Simulation summary

## NaO3Br (P213, #198)
DFT-r2SCAN results
cell parameter a: 6.653 Å
crystallographic density Dx: 3.403 g cm⁻³
expt.: a = 6.707 Å (295 K), density 3.34 g/cm³ (cubic)

## HfTi2C3 (P-3m1, #164), W substituting for Ti, 12.5% W
DFT-r2SCAN results
cell parameter a: 3.141 Å
unit-cell parameter c: 7.671 Å
avg. dopant–NN distance (6 neighbors): 2.178 Å
relative variation of the volume per atom: -0.260 %

## Ge7Si3 (P1, #1), neutral vacant Ge site (site 6 of 7), 30-atom cell
PBE0 results
remark: doubtful: the moment doesn't fit the electron count, so bands are partly filled on this k-mesh
calculated HOMO-LUMO gap: 0.000 eV
total spin magnetic moment of the cell: 1 μ_B
maximum local spin moment: 0.096 μ_B

## stishovite (SiO2), (001) surface plane, 6.7 Å film
revPBE results
calculated energy band gap: 2.38 eV
expt.: bulk SiO2 (P42/mnm): optical gap 8.75 eV (single crystal, 290 K, optical absorption threshold)

## RbNaClI (P4mm, #99), (110) surface plane, 6.5 Å film
DFT-PBEsol results
conduction band minimum below the vacuum level: 1.87 eV

## FeCoTe2 (P-4m2), sheet, 1 layer
DFT (LDA) results
remark: doubtful
work function Φ: 4.20 eV

## CaCd2Sb2 (P-3m1, #164)
PET-MAD-S 1.6 (machine-learned potential) results
V/N: 28.9 Å3/atom
expt.: volume 28.44 Å³/atom (diffraction)

## AgAl5 (C2/m, #12), (100) surface plane, 7.0 Å film
WC results
density of states N(E) averaged over approximately EF ± 0.2 eV: 0.489 states/eV per atom

## FeCo3B2 (Fmm2), (110) surface, 3.6 Å film
DFT-r2SCAN results
net spin moment: 1.15 μB/atom

## KCdCl3 (Pnma), (010) surface, 4.1 Å film
DFT-HSE06 results
calculated minimum direct band gap: 5.625 eV

## Ru2GaBi (P21), (001) surface, 10.1 Å film
DFT-r2SCAN results
work function Φ: 4.27 eV

## TiWAl6 (C2/m, #12), (010) surface plane, 7.6 Å film
DFT-PBE results
surface energy per unit area: 1.82 J/m^2

## Mo2CoAl (F-43m, #216)
DFT-PBEsol results
density of states N(E) averaged over approximately EF ± 0.4 eV: 0.885 states/eV per atom

## Ta2NbC3 (Immm, #71), (001) surface plane, 14.3 Å film
DFT-PBE results
mean nearest-neighbour distance: 2.189 Å
slab thickness between the outermost nuclei: 12.72 Å
shortest interatomic distance d_min: 2.097 Å

## Sn2SiC (R3m, #160), (11-20) surface plane, 3.8 Å film
DFT-r2SCAN results
ionisation energy: 4.61 eV

## Ge4Bi3SbTe10 (Pm, #6)
MACE-MPA-0 (machine-learned potential) results
E_f: -0.13 eV per atom

## Bi5SbSe9, sheet
DFT-PBEsol results
ionisation energy: 5.77 eV

## Co2NiSi6 (P-3m1, #164), (10-10) surface plane, 6.5 Å film
DFT-PBEsol results
density of states N(E) averaged over approximately EF ± 0.2 eV: 0.507 states/eV per atom

## Lu2O3 (P-3m1, #164), (0001) surface plane, 5.6 Å film
DFT-r2SCAN results
remark: doubtful: it includes the strain energy of another functional's geometry
surface energy per unit area: 0.92 J/m^2

## GaInN2 (R-3m, #166), (11-20) surface plane, 7.9 Å film
PET-OMAD-S+D3(BJ) (machine-learned potential) results
surface energy per unit area: 2.19 J/m^2

## Ga2O3, film, in (100) orientation,, about 12 Å thick
DFT-PBEsol results
ionisation energy: 7.07 eV

## pyrite-type PdAs2, Sb substituting for As, 1 in 16
DFT-PBE results
density of states N(E) averaged over approximately EF ± 0.4 eV: 0.293 states/eV per atom

## Cd3Zn5S8 (P3m1)
DFT-HSE06 results
calculated max. energy gap near EF: 2.334 eV
calculated HOMO-LUMO gap: 2.334 eV

## hexagonal TaSi2, (0001) surface plane, 4.4 Å film
DFT-PBE results
surface energy per unit area: 2.15 J/m^2

## CdZn2S2Se (P3m1), (11-20) surface, 3.9 Å film
HSE06@PBE results
ionisation energy: 6.75 eV

## WMo2S6 (Cm), sheet, 1 layer
PBE+D3(BJ) results
CBM effective mass: 0.43 mₑ

## Al3GaBAs5 (R3m, #160)
DFT-PBE results
remark: doubtful: the k-mesh, or the interpolation on it, may be too coarse
cell parameter a: 3.993 Å
unit-cell parameter c: 47.78 Å

## Ga8Se5S3 (P3m1, #156), Si substituting for Ga (site 5 of 8), 4.17% Si
DFT (LDA) results
remark: doubtful
calculated max. energy gap near EF: 0.707 eV

## VC, film, in (001) orientation,, about 8 Å thick, with W for the outermost V
DFT-PBEsol results
mean nearest-neighbour distance: 2.023 Å
thickness t measured between outermost atomic centres: 6.795 Å
shortest interatomic distance between a substituted site and the remainder of the film: 1.985 Å

## Mg2ZnO3 (C2/m, #12), neutral vacant O site (next to 3 Mg and 3 Zn), under -1% of biaxial strain in the (11-20) plane ({110} on the underlying cubic axes), 24-atom cell, from the pure elements
DFT-PBEsol results
formation energy: 5.31 eV

## CsKAg4Cl4IBr (Pm), neutral O interstitial, 24-atom cell, from the pure elements
DFT-PBEsol results
formation energy: 0.81 eV

## Ga5N2P2As (Cm), O substituting for N (site 1 of 2), 1 in 6
DFT (LDA) results
density of states N(E) averaged over approximately EF ± 0.4 eV: 0.114 states/eV per atom